Crystal; Space group; Case; Functional; Result; experiment
AlTa3C; Pm-3m; -; PBEsol; "Poisson's ratio (Voigt–Reuss–Hill average) 0.465; longitudinal sound speed in the polycrystalline material 4.394 km s⁻¹; isotropic aggregate V_S 1.130 km s⁻¹; θ_D from the mean sound velocity 154.4 K"; -
Al3GaN4; I-42m; biaxial ε_∥ = -1.5%, (100) plane; PBEsol; "Poisson's ratio (Voigt–Reuss–Hill average) 0.267; longitudinal sound speed in the polycrystalline material 9.441 km s⁻¹; isotropic aggregate V_S 5.320 km s⁻¹; θ_D from the mean sound velocity 803.6 K"; -
rock-salt PbSe; Fm-3m; -; PBE; "Poisson's ratio (Voigt–Reuss–Hill average) 0.256; longitudinal sound speed in the polycrystalline material 3.248 km s⁻¹; isotropic aggregate V_S 1.860 km s⁻¹; θ_D from the mean sound velocity 198.1 K"; Poisson's ratio = 0.27 (polycrystal), longitudinal speed of sound = 3200 m/s (300 K, ultrasonic pulse-echo), transverse speed of sound = 1760 m/s (NaCl type), Debye temperature = 138 K (200 K, calorimetric)
ZnTe; F-43m; at 3 GPa; PBEsol; "Poisson's ratio (Voigt–Reuss–Hill average) 0.331; longitudinal sound speed in the polycrystalline material 4.006 km s⁻¹; isotropic aggregate V_S 2.014 km s⁻¹; θ_D from the mean sound velocity 225.5 K"; "ZnTe (F-43m) at ambient pressure: Poisson's ratio = 0.31, longitudinal speed of sound = 3.8 km/s (298 K); ZnTe (zinc blende, F-43m) at ambient pressure: Debye temperature = 215 K (effective value from Lamb-Mössbauer factor, 67Zn Mössbauer recoil-free fraction)"
cubic rubidium zinc fluoride; -; -; PBEsol; "Poisson's ratio (Voigt–Reuss–Hill average) 0.294; longitudinal sound speed in the polycrystalline material 5.099 km s⁻¹; isotropic aggregate V_S 2.754 km s⁻¹; θ_D from the mean sound velocity 381.2 K"; -
zinc-blende tin carbide; -; -; PBEsol; "Poisson's ratio (Voigt–Reuss–Hill average) 0.232; longitudinal sound speed in the polycrystalline material 6.085 km s⁻¹; isotropic aggregate V_S 3.596 km s⁻¹; θ_D from the mean sound velocity 471.2 K"; -
NiCaCl3; Pm-3m; -; PBEsol; "Poisson's ratio (Voigt–Reuss–Hill average) 0.385; longitudinal sound speed in the polycrystalline material 4.810 km s⁻¹; isotropic aggregate V_S 2.080 km s⁻¹; θ_D from the mean sound velocity 259.7 K"; -
rock-salt zinc oxide; -; -; PBEsol; "Poisson's ratio (Voigt–Reuss–Hill average) 0.336; longitudinal sound speed in the polycrystalline material 6.371 km s⁻¹; isotropic aggregate V_S 3.168 km s⁻¹; θ_D from the mean sound velocity 496.2 K"; ZnO (P63mc): Poisson's ratio = 0.345 (isotropic average of measured elastic constants), longitudinal speed of sound = 6.4 km/s (300 K), transverse speed of sound = 2.84 km/s (293 K), Debye temperature = 416 K
cubic lithium sulfide; -; P = 5 GPa; PBE; "Poisson's ratio (Voigt–Reuss–Hill average) 0.236; longitudinal sound speed in the polycrystalline material 7.798 km s⁻¹; isotropic aggregate V_S 4.582 km s⁻¹; θ_D from the mean sound velocity 626.7 K"; -
rock-salt rubidium fluoride; Fm-3m; -; PBEsol; "Poisson's ratio (Voigt–Reuss–Hill average) 0.287; longitudinal sound speed in the polycrystalline material 3.531 km s⁻¹; isotropic aggregate V_S 1.930 km s⁻¹; θ_D from the mean sound velocity 228.5 K"; Poisson's ratio = 0.299 (rock salt, 295 K, Hill average of single-crystal constants, ultrasonic pulse), longitudinal speed of sound = 3.416 km/s (rock salt, 295 K, Hill average of single-crystal constants, ultrasonic pulse), transverse speed of sound = 1.828 km/s (rock salt, 295 K, Hill average of single-crystal constants, ultrasonic pulse), Debye temperature = 228 K
cubic antiperovskite K3BrO; -; -; PBEsol; "Poisson's ratio (Voigt–Reuss–Hill average) 0.235; longitudinal sound speed in the polycrystalline material 3.985 km s⁻¹; isotropic aggregate V_S 2.344 km s⁻¹; θ_D from the mean sound velocity 255.6 K"; -
YNi2; Fd-3m; -; PBEsol; "Poisson's ratio (Voigt–Reuss–Hill average) 0.324; longitudinal sound speed in the polycrystalline material 5.111 km s⁻¹; isotropic aggregate V_S 2.606 km s⁻¹; θ_D from the mean sound velocity 354.9 K"; YNi2 (F-43m): Debye temperature = 295 K (polycrystal, calorimetric, Cp/T against T² below 4 K)
Li (lithium); Im-3m; -; PBEsol; Poisson's ratio (Voigt–Reuss–Hill average) 0.358; Poisson's ratio = 0.359 (bcc)
antifluorite lithium selenide; -; uniaxial [001] strain of -0.8%; PBEsol; "Poisson's ratio (Voigt–Reuss–Hill average) 0.198; longitudinal sound speed in the polycrystalline material 4.941 km s⁻¹; isotropic aggregate V_S 3.031 km s⁻¹; θ_D from the mean sound velocity 384.1 K"; -
antifluorite lithium oxide; -; -; PBEsol; "Poisson's ratio (Voigt–Reuss–Hill average) 0.168; longitudinal sound speed in the polycrystalline material 9.291 km s⁻¹; isotropic aggregate V_S 5.869 km s⁻¹; θ_D from the mean sound velocity 960.6 K"; -
rock-salt lithium bromide; -; -; PBEsol; "Poisson's ratio (Voigt–Reuss–Hill average) 0.230; longitudinal sound speed in the polycrystalline material 3.864 km s⁻¹; isotropic aggregate V_S 2.288 km s⁻¹; θ_D from the mean sound velocity 279.0 K"; Poisson's ratio = 0.259 (rock salt, 300 K, Hill average of single-crystal elastic constants, ultrasonic pulse), longitudinal speed of sound = 3.621 km/s (isotropic speed), transverse speed of sound = 2.059 km/s (rock salt, 300 K, Hill average of single-crystal elastic constants, ultrasonic pulse), Debye temperature = 250.6 K (rock salt, 295 K, from elastic constants, Hill average of room-temperature elastic constants)
antifluorite potassium selenide; -; -; PBEsol; "Poisson's ratio (Voigt–Reuss–Hill average) 0.285; longitudinal sound speed in the polycrystalline material 3.516 km s⁻¹; isotropic aggregate V_S 1.927 km s⁻¹; θ_D from the mean sound velocity 192.3 K"; -
rock-salt rubidium iodide; -; -; PET-OMAD-S (machine-learned potential); "Poisson's ratio (Voigt–Reuss–Hill average) 0.304; longitudinal sound speed in the polycrystalline material 2.202 km s⁻¹; isotropic aggregate V_S 1.169 km s⁻¹; θ_D from the mean sound velocity 106.6 K"; Poisson's ratio = 0.304 (rock salt, 295 K, Hill average of measured single-crystal constants, ultrasonic pulse), longitudinal speed of sound = 2.25 km/s (at 298 K), transverse speed of sound = 1.179 km/s (NaCl structure, polycrystal, derived from elastic constants and density, VRH average), Debye temperature = 103 K
L12 Au3Cu; -; -; LDA; "Poisson's ratio (Voigt–Reuss–Hill average) 0.405; longitudinal sound speed in the polycrystalline material 3.734 km s⁻¹; isotropic aggregate V_S 1.493 km s⁻¹; θ_D from the mean sound velocity 201.9 K"; -
rock-salt zirconium carbide; -; -; PBEsol; "Poisson's ratio (Voigt–Reuss–Hill average) 0.208; longitudinal sound speed in the polycrystalline material 8.316 km s⁻¹; isotropic aggregate V_S 5.047 km s⁻¹; θ_D from the mean sound velocity 710.9 K"; Poisson's ratio = 0.196, longitudinal speed of sound = 8.24 km/s (298 K), Debye temperature = 649 K (calorimetric, per gram-atom of alloy, low-temperature heat capacity)
c-boron nitride; -; -; PBE; "Poisson's ratio (Voigt–Reuss–Hill average) 0.119; calculated Vickers hardness (empirical relation) 57.71 GPa; longitudinal sound speed in the polycrystalline material 15.98 km s⁻¹; isotropic aggregate V_S 10.51 km s⁻¹; θ_D from the mean sound velocity 1890 K"; Poisson's ratio = 0.12 (cubic, polycrystal, 298 K), Knoop hardness = 4700 kgf/mm² (cubic), longitudinal speed of sound = 16420 m/s (zinc blende, average calculated from measured elastic moduli), transverse speed of sound = 11200 m/s (zinc blende, orientational average, inelastic X-ray scattering), Debye temperature = 1700 K (zincblende)
KI; Fm-3m; -; PBEsol; "Poisson's ratio (Voigt–Reuss–Hill average) 0.285; longitudinal sound speed in the polycrystalline material 2.522 km s⁻¹; isotropic aggregate V_S 1.382 km s⁻¹; θ_D from the mean sound velocity 130.8 K"; Poisson's ratio = 0.289 (rock salt, single crystal, 295 K, Hill average of single-crystal constants, ultrasonic pulse), longitudinal speed of sound = 2.57 km/s (298 K), transverse speed of sound = 1.387 km/s (rock salt, single crystal, 298 K, Hill average of single-crystal constants, ultrasonic pulse), Debye temperature = 132 K (limit as T approaches 0 K)
OsAl; Pm-3m; -; PBEsol; "Poisson's ratio (Voigt–Reuss–Hill average) 0.283; longitudinal sound speed in the polycrystalline material 5.654 km s⁻¹; isotropic aggregate V_S 3.112 km s⁻¹; θ_D from the mean sound velocity 434.4 K"; -
LiF; Fm-3m; at 15 GPa; PBE; "Poisson's ratio (Voigt–Reuss–Hill average) 0.247; longitudinal sound speed in the polycrystalline material 8.683 km s⁻¹; isotropic aggregate V_S 5.031 km s⁻¹; θ_D from the mean sound velocity 862.5 K"; "LiF (Fm-3m) at ambient pressure: Poisson's ratio = 0.23 (polycrystal, 298 K), longitudinal speed of sound = 7.32 km/s, Debye temperature = 737 K (calorimetric, limit T to 0 K); LiF (rock salt, Fm-3m) at ambient pressure: transverse speed of sound = 4.301 km/s (295 K, adiabatic, Hill average from single-crystal constants, ultrasonic pulse)"